First-principles data

cesium sodium aluminum chloride (Cs2NaAlCl6) [Fm-3m], (001) plane strained biaxially by -3%, remaining dimensions unchanged by PBE+D3(BJ) => E(ε) − E(0) 10.93 meV/atom, average of the two in-plane principal stresses (tension taken as positive) -2.183 GPa
indium gallium aluminum arsenide (In2GaAl2As5) [Cm] by PBEsol => unit-cell edge length a 13.68 Å, cell length b 4.126 Å, lattice parameter c 10.12 Å, mass per unit volume 4.864 g/cm3, mean distance to the closest neighbouring atom 2.490 Å, conventional-cell β 119.5 deg
Cd4HgSe2Te3 [Imm2] by Stillinger-Weber (force field) => volume 31.3 Å3/atom
titanium molybdenum aluminum carbide (Ti3Mo3Al2C4) [P3m1], biaxial ε∥ = +1%, (10-10) plane by PBE => volume 12.6 Å3/atom
MoPb2 [P6222] by PET-OMat-S (machine-learned potential) (remark: without LO-TO splitting) => maximum zone-center phonon frequency (no LO-TO splitting) 146 cm^-1
CdZn3S3Se [R3m] by PBEsol => unit-cell edge length a 7.854 Å, lattice parameter c 9.572 Å, mass per unit volume 4.712 g/cm3, mean distance to the closest neighbouring atom 2.371 Å, shortest Cd nearest-neighbour distance 2.502 Å, maximum first-shell Cd–neighbour separation r_max 2.573 Å
platinum [Fm-3m] by r2SCAN => volume 15.4 Å3/atom [experiment: volume 15.08 Å³/atom (diffraction)]
gray antimony (Sb), biaxial ε∥ = -1%, (0001) plane by PBEsol => E(ε) − E(0) 1.969 meV/atom, average of the two in-plane principal stresses (tension taken as positive) -0.991 GPa